First-principles data

Compound & Space group & System & Functional & Remark & Highest zone-center phonon frequency [cm⁻¹] & lab value \\
\hline
Sn$_3$Si$_5$ & Pmm2, #25 & - & PET-OMat-S (machine-learned potential) & without LO-TO splitting & 426 & - \\
rock-salt TiN & Fm-3m & - & PET-MAD-S 1.6 (machine-learned potential) & without LO-TO splitting & 535 & - \\
SnZrCl$_8$ & P2, #3 & - & PBE+D3(BJ) & without LO-TO splitting & 390 & - \\
Mn$_2$OTe & P3m1, #156 & - & MACE-MPA-0 (machine-learned potential) & doubtful: it relaxed to a cell whose proportions differ from the given one's by over 8%; without LO-TO splitting & 411 & - \\
AlGaPSb & R3m, #160 & - & PBEsol & without LO-TO splitting & 378 & - \\
Zn3SSeTe & P3m1 & - & PBE & without LO-TO splitting & 293 & - \\
Al$_2$CaSi$_2$ & P$\bar{3}$m1, #164 & +3% biaxial strain in the (0001) plane, other dimensions held & PBEsol & without LO-TO splitting & 353 & - \\
CdSnO3 & C2/m & - & PBEsol & without LO-TO splitting & 687 & - \\
chalcopyrite AgAlSe2 & I-42d & at 3 GPa & PBE & without LO-TO splitting & 363 & - \\
hexagonal VB$_2$ & - & - & r2SCAN & without LO-TO splitting & 938 & - \\
HfSi & Cmmm, #65 & - & PET-OMat-S (machine-learned potential) & doubtful: it relaxed to a cell whose proportions differ from the given one's by over 8%; without LO-TO splitting & 328 & - \\
TiSnSe4 & P3m1 & - & PET-MAD-S 1.6+D3(BJ) (machine-learned potential) & without LO-TO splitting & 298 & - \\
Ag$_2$Au$_2$NaP$_4$ & P$\bar{3}$m1, #164 & - & PET-OMat-S (machine-learned potential) & without LO-TO splitting & 581 & - \\
3R-RhCuO$_2$ & - & +1.5% biaxial strain in the (0001) plane & PBEsol & without LO-TO splitting & 695 & - \\
tetragonal SiS$_2$ & I$\bar{4}$2d, #122 & -0.75% biaxial strain in the (001) plane & LDA & without LO-TO splitting & 545 & unstrained SiS2 (bulk chain structure of edge-sharing tetrahedra, Ibam): highest zone-centre phonon 630 cm⁻¹ (Raman) \\
Cs3BiSbI9 & P3m1 & - & PET-OMat-S (machine-learned potential) & without LO-TO splitting & 150 & - \\
Sn$_8$AuAg & C222, #21 & - & MACE-MPA-0 (machine-learned potential) & without LO-TO splitting & 127 & - \\
LuLiO$_2$ & I4$_1$/amd, #141 & - & PBEsol & without LO-TO splitting & 523 & - \\
CdI2-type SnSe$_2$ & - & -0.75% uniaxial strain along [0001] & PBE+D3(BJ) & without LO-TO splitting & 239 & - \\
ScSiGeNbO8 & I-4m2 & - & SevenNet-l3i5 (machine-learned potential) & without LO-TO splitting & 967 & - \\
tetragonal perovskite NbKO$_3$ & - & - & r2SCAN+D3(BJ) & without LO-TO splitting & 608 & NbKO3 (orthorhombic perovskite, Amm2): highest zone-centre phonon 600 cm⁻¹ (ceramic, 300 K, Raman) \\
Ag3Zn & Pm-3m & - & PBEsol & without LO-TO splitting & 179 & - \\
CoMoSi2 & P4/mmm & - & PET-OMat-S (machine-learned potential) & without LO-TO splitting & 404 & - \\
RuNiSi4 & R-3m & - & PET-OMat-S (machine-learned potential) & without LO-TO splitting & 344 & - \\